InGa2Al3As4Sb2 in Cm, #8 (+1.5% uniaxial strain along [100]) was studied in HISS, where its calculated energy gap equals 1.14 eV.
Within LDA, HfRhCuZn in I-4m2, #119 is found to have a calculated energy gap of 0.00 eV.
Within HSE06, Be3CdTe4 in P-43m, #215 (on the lattice of Be3ZnTe4) is found to have a calculated energy gap of 2.53 eV.
Sn3O4 in P2_1/c, #14 (+1% uniaxial strain along [001]) was studied in HSE12s, where its calculated energy gap equals 2.40 eV. As measured, Sn3O4 (P21/c) has a band gap of 2.46 eV (powder, nanostructure, UV-vis diffuse reflectance).
Within HSE06, CrZrCN in R3m, #160 (remark: not the ground state) is found to have a calculated energy gap of 0.00 eV.
Au5Al in Cmmm, #65 was studied in HSE06, where its calculated energy gap equals 0.00 eV.
Within HSE06, Sc2InGaN4 in P2/m (+2.4% biaxial strain in the (001) plane) is found to have a calculated energy gap of 2.54 eV.
Within HSE06, ordered K0.5Na0.5BaBr3 in R3, #146 (+1.5% biaxial strain in the (0001) plane, other dimensions held) is found to have a calculated energy gap of 5.61 eV.
Within HSE03, ScPdGe in P-62m (on the lattice of TiPdGe) is found to have a calculated energy gap of 0.00 eV. As measured, unstrained ScPdGe (P-62m) has a band gap of 0 eV (a metal, no gap).
Within PBEsol0, SrMgSe2 in R-3m, #166 is found to have a calculated energy gap of 3.73 eV.
Within TASK, ordered Cd0.8Zn0.2Te in I-4m2, #119 is found to have a calculated energy gap of 1.98 eV. Experimentally, Cd0.8Zn0.2Te (alloy, F-43m) has an optical gap of 1.57 eV (300 K, transmission cut-on energy, optical transmission).
PdNi2InSb in P3m1, #156 (at 10 GPa) was studied in r2SCAN, where its calculated energy gap equals 0.00 eV.
Within GLLB-SC, layered hexagonal MgMoN2 is found to have a calculated energy gap of 1.18 eV.
ScZr2PdCu2Al3 in Amm2, #38 was studied in AM05, where its calculated energy gap equals 0.00 eV.
ordered Hg0.25Cd0.75S in R3m, #160 was studied in HSE06, where its calculated energy gap equals 1.48 eV.
Within HSE06, Li3CeBi2 in P-3m1 is found to have a calculated energy gap of 0.27 eV.
LaCuSn in P6_3mc, #186 was studied in r2SCAN, where its calculated energy gap equals 0.00 eV.
Cd2GeO4 in I-42m, #121 was studied in evGW0@r²SCAN, where its calculated energy gap equals 3.47 eV. Experiment gives Cd2GeO4 (amorphous) an optical gap of 3.4 eV.
Within HSEsol+SOC, ordered ZrS0.75Se0.25Te in P3m1, #156 (on the lattice of Sn4S3SeTe4) (remark: doubtful: the gap is so narrow that the bands may be crossed or inverted) is found to have a calculated energy gap of 0.10 eV.
Within DSH, CsLaTe2 in R3m, #160 (+1.2% uniaxial strain along [11-20]) is found to have a calculated energy gap of 2.83 eV.
Within HSE03+SOC, BaZnGa in Imm2, #44 is found to have a calculated energy gap of 0.00 eV.
TaWCN in Pmm2 was studied in HSE06, where its calculated energy gap equals 0.00 eV.
Within HSE06, NbVF6 in I4/mmm (remark: doubtful) is found to have a calculated energy gap of 2.19 eV.
Within LDA, Sc2NbSi2 in P4/mbm, #127 is found to have a calculated energy gap of 0.00 eV.